Calculated properties

MACE-MPA-0 (machine-learned potential) gives WIn2B2 (space group Imm2) (remark: without LO-TO splitting) a highest optical phonon frequency at Γ of 587 cm⁻¹.

PET-OMAD-S+D3(BJ) (machine-learned potential) predicts that vacancy-ordered double perovskite Cs2SnCl6 (space group Fm-3m) (+2% biaxial strain in the (001) plane, other dimensions held) (remark: without LO-TO splitting) has a highest optical phonon frequency at Γ of 299 cm⁻¹. When unstrained Cs2SnCl6 (vacancy-ordered double perovskite, Fm-3m) is measured, the highest zone-centre phonon is 308 cm⁻¹ (powder, Raman spectroscopy).

PBEsol predicts that As₂In₅P₂Sb (space group I-4m2, No. 119) (remark: without LO-TO splitting) has a highest optical phonon frequency at Γ of 299 cm⁻¹.

PET-MAD-S 1.6 (machine-learned potential) predicts that BeS (space group F-43m, No. 216) (constrained to the BeSe lattice) (remark: without LO-TO splitting) has a highest optical phonon frequency at Γ of 438 cm⁻¹.

PBEsol predicts that ordered HgS₀.₇₅Se₀.₂₅ (space group P3m1, No. 156) (remark: without LO-TO splitting) has a highest optical phonon frequency at Γ of 275 cm⁻¹.

PET-MAD-S 1.6 (machine-learned potential) gives Ru4GeSn3 (space group R3) (remark: without LO-TO splitting) a highest optical phonon frequency at Γ of 246 cm⁻¹.

PBEsol gives ordered Hf₀.₇₅Zr₀.₂₅O₂ (space group Pmm2, No. 25) (P = 2 GPa) (remark: without LO-TO splitting) a highest optical phonon frequency at Γ of 691 cm⁻¹.

PW91 predicts that rock-salt NSc (space group Fm-3m, No. 225) ([110]–[001] shear strain: +1.12%) (remark: without LO-TO splitting) has a highest optical phonon frequency at Γ of 290 cm⁻¹. Experimentally, NSc (Fm-3m) has a highest zone-centre phonon of 340.7 cm⁻¹ (film, spectroscopic ellipsometry).

PET-MAD-S 1.6 (machine-learned potential) gives ordered PbS₀.₅Se₀.₅ (space group R-3m, No. 166) (+1.5% (0001) biaxial strain, out-of-plane dimension fixed) (remark: without LO-TO splitting) a highest optical phonon frequency at Γ of 181 cm⁻¹.

PBEsol predicts that ordered NiS₀.₅Se₀.₅ (space group P-6m2, No. 187) (P = 1.5 GPa) (remark: without LO-TO splitting) has a highest optical phonon frequency at Γ of 250 cm⁻¹.

PET-OMat-S+D3(BJ) (machine-learned potential) predicts that ordered GaSe₀.₅S₀.₅ (space group P6₃mc, No. 186) (remark: without LO-TO splitting) has a highest optical phonon frequency at Γ of 331 cm⁻¹. Experiment gives GaSe0.5S0.5 (alloy, layered hexagonal, P63/mmc) a highest zone-centre phonon of 340 cm⁻¹ (Raman spectroscopy).

LDA gives cubic BiK₃ (uniaxial [110] strain of +2%) (remark: without LO-TO splitting) a highest optical phonon frequency at Γ of 121 cm⁻¹.

PBE gives Al₄AsP₂Sb (space group R3m, No. 160) (remark: without LO-TO splitting) a highest optical phonon frequency at Γ of 435 cm⁻¹.

MACE-MPA-0 (machine-learned potential) gives FeMn₃Te₄ (space group C2/m, No. 12) (remark: without LO-TO splitting) a highest optical phonon frequency at Γ of 154 cm⁻¹.

PBEsol predicts that Cl₂Li₅N (space group R-3m, No. 166) (remark: without LO-TO splitting) has a highest optical phonon frequency at Γ of 654 cm⁻¹.

PBEsol gives InSbTe₄ (space group Cmmm, No. 65) (remark: without LO-TO splitting) a highest optical phonon frequency at Γ of 150 cm⁻¹.

PET-OMAD-S+D3(BJ) (machine-learned potential) predicts that an ultrathin sheet of Al₄SSe₂Te (uniaxially strained in-plane by +4%, normal to a shortest lattice vector, remaining dimensions unchanged) (remark: without LO-TO splitting) has a highest optical phonon frequency at Γ of 449 cm⁻¹.

PBEsol predicts that AlSb (P = 3 GPa) (remark: without LO-TO splitting) has a highest optical phonon frequency at Γ of 330 cm⁻¹. Measurements on AlSb (F-43m) at ambient pressure find a highest zone-centre phonon of 319 cm⁻¹ (infrared reststrahlen reflectivity).

SevenNet-l3i5 (machine-learned potential) predicts that Mo₂W (space group Fmmm, No. 69) (biaxial ε_∥ = -0.75%, (001) plane) (remark: without LO-TO splitting) has a highest optical phonon frequency at Γ of 221 cm⁻¹.

PBE gives NTi ([110]–[001] shear strain: +5.4%) (remark: without LO-TO splitting) a highest optical phonon frequency at Γ of 512 cm⁻¹.

SevenNet-0 (machine-learned potential) predicts that Ag₂BC₂Ga (space group P-6m2, No. 187) (remark: without LO-TO splitting) has a highest optical phonon frequency at Γ of 728 cm⁻¹.

PBEsol gives half-Heusler BiNiY (biaxial ε_∥ = -1.5%, (001) plane) (remark: without LO-TO splitting) a highest optical phonon frequency at Γ of 195 cm⁻¹.

PBEsol predicts that BrCdCsI₂ (space group Pmmm, No. 47) (uniaxial [010] strain of +2.4%) (remark: without LO-TO splitting) has a highest optical phonon frequency at Γ of 131 cm⁻¹.

PBE predicts that ordered CdSe₀.₅Te₀.₅ (space group P3m1, No. 156) (biaxial ε_∥ = -3%, (0001) plane) (remark: without LO-TO splitting) has a highest optical phonon frequency at Γ of 170 cm⁻¹.